Simulation summary

When Cr3P2Rh3Si in P-62m, No. 189 is calculated with DFT-PBE, the ΔH_f is -0.5 eV atom⁻¹.
When CsCuPdF5 in Imma is calculated with DFT-r2SCAN, the calculated energy gap is 0.3 eV.
When La2Ni4Ge3P in P4mm is calculated with DFT-r2SCAN, the calculated energy gap is 0.0 eV.
We ran DFT-r2SCAN on F6IrRb in R-3m, No. 166 and found that its total magnetic moment per atom is 0.0 μB/atom.
When Ir3NbTiZn in P4/nmm, No. 129 is calculated with DFT-r2SCAN, the compression modulus is 254 GPa.
When Au3CsS2 in P63/mmc, No. 194 is calculated with DFT-r2SCAN, the total magnetic moment per atom is 0.0 μB/atom.
We ran DFT-HSE06 on K2TlCl3 in Immm and found that its calculated lowest direct bandgap is 4.85 eV.
When C2CaLi2O6 in R-3, No. 148 is calculated with r²SCAN+rVV10, the density is 2.53 g/cm^3 and the E_coh per atom is 5.66 eV atom⁻¹.
We ran r²SCAN+U on Au2CoCrO4 in P-3m1, No. 164 and found that its density is 10.29 g/cm^3 and its energy above the convex hull of competing phases is 10 meV atom⁻¹.
We ran DFT-r2SCAN on LiCrVF6 in P42nm and found that its ΔH_f is -3.1 eV atom⁻¹.
When Fe3Li4NiO8 in Cm, No. 8 is calculated with r²SCAN+U, the density is 3.66 g/cm^3 and the energy above the convex hull of competing phases is 55 meV atom⁻¹.
When Ca2Pb6Sn11O30 in R-3 is calculated with r²SCAN+rVV10, the density is 6.67 g/cm^3, the energy above the convex hull of competing phases is 79 meV atom⁻¹ and the E_coh per atom is 4.83 eV atom⁻¹.
When Ca4O5V in R-3m, No. 166 is calculated with r²SCAN+U, the ΔH_f is -3.0 eV atom⁻¹.
When NiO6PrTe in C2, No. 5 is calculated with DFT-r2SCAN (remark: 4f levels left out), the calculated energy gap is 0.3 eV.
When BaMn4O5 in Immm, No. 71 is calculated with r²SCAN+U, the calculated lowest direct bandgap is 1.86 eV.
When α-CrO4P is calculated with r²SCAN+U, the density is 3.43 g/cm^3 and the energy above the convex hull of competing phases is -40 meV atom⁻¹.
When Bi2Br3CaI in P21/m, No. 11 is calculated with r²SCAN+rVV10, the calculated energy gap is 1.4 eV.
When Mo2NaO4 in P-1, No. 2 is calculated with r²SCAN+rVV10, the calculated energy gap is 0.4 eV.
When GdSn4V6 in R-3m, No. 166 is calculated with DFT-r2SCAN, the total magnetic moment per atom is 0.6 μB/atom.
We ran DFT-r2SCAN on Ba6OSr4 in P-4, No. 81 and found that its ΔH_f is -0.5 eV atom⁻¹.
When CuNaO2 in Cmcm, No. 63 is calculated with PBEsol, harmonic, the lowest non-acoustic phonon frequency at Γ using the PBEsol functional (negative values denote imaginary modes) is 102 cm-1, the ω_max(Γ) (PBEsol, no NAC) is 668 cm-1, the lowest phonon frequency at cell-doubling q-points (PBEsol, negative if imaginary) is 44 cm-1, the largest imaginary phonon frequency from PBEsol (shown as negative, 0 if none) is 0 cm-1, the highest phonon frequency calculated with PBEsol is 723 cm-1 and the centroid of the PBEsol phonon density of states is 328 cm-1.
When OSTi2 in P63/mmc, No. 194 is calculated with DFT-PBE, the ΔH_f is -1.8 eV atom⁻¹.
Experimentally, AsCo (Pnma) has a density of 8.22 g/cm³ (300 K). We ran DFT-r2SCAN on NiAs-type AsCo and found that its density is 8.27 g/cm^3, its energy above the convex hull of competing phases is 45 meV atom⁻¹, its E_coh per atom is 3.96 eV atom⁻¹ and its D(E_F) is 0.57 per eV per atom.
When CdO2Sr in R-3m, No. 166 is calculated with r²SCANh, the calculated energy gap is 3.1 eV.
We ran HSEsol on GeLiSe3Sr in P-31m, No. 162 and found that its average volume per atom is 25 A^3/atom.
We ran DFT-r2SCAN on BaSb2O6 in P63/mcm and found that its density is 5.55 g/cm^3, its energy above the convex hull of competing phases is -158 meV atom⁻¹ and its E_coh per atom is 4.73 eV atom⁻¹.
We ran r²SCAN+rVV10 on Cs2InTe4Tl in I-42m, No. 121 and found that its elastic shear modulus is 11 GPa and its Young modulus is 27.5 GPa.
In experiments on NbO3Rb (P-1), the volume is 17.27 Å³/atom (diffraction). We ran r²SCAN+U on NbO3Rb in P4mm, No. 99 and found that its average volume per atom is 16 A^3/atom.
We ran DFT-r2SCAN on LaNi5Sb3 in Cmcm, No. 63 and found that its density is 8.39 g/cm^3, its energy above the convex hull of competing phases is 45 meV atom⁻¹, its E_coh per atom is 4.29 eV atom⁻¹ and its D(E_F) is 0.64 per eV per atom.
Experiment gives BaS3V (hexagonal, P63/mmc) a density of 4.28 g/cm³ (X-ray diffraction). When orthorhombic BaS3V in Cmc21, No. 36 is calculated with DFT-r2SCAN, the density is 4.05 g/cm^3 and the E_coh per atom is 4.77 eV atom⁻¹.
When B4Cr3 (Immm) is measured, the volume is 8.20 Å³/atom (diffraction). When B4Cr3 in Immm, No. 71 is calculated with DFT-PBE, the average volume per atom is 8 A^3/atom.
Measurements on AsFeO4 (P21/c) find an ordered moment of 4.01 μB (for Fe, 4.2 K, time-of-flight neutron powder diffraction). We ran r²SCANh on AsFeO4 in Cmcm, No. 63 and found that its maximum on-site magnetic moment is 3.97 Bohr magnetons, its magnetization is 0.00 T and its lowest energy among non-FM spin configurations, referenced to FM is -24 meV per magnetic atom.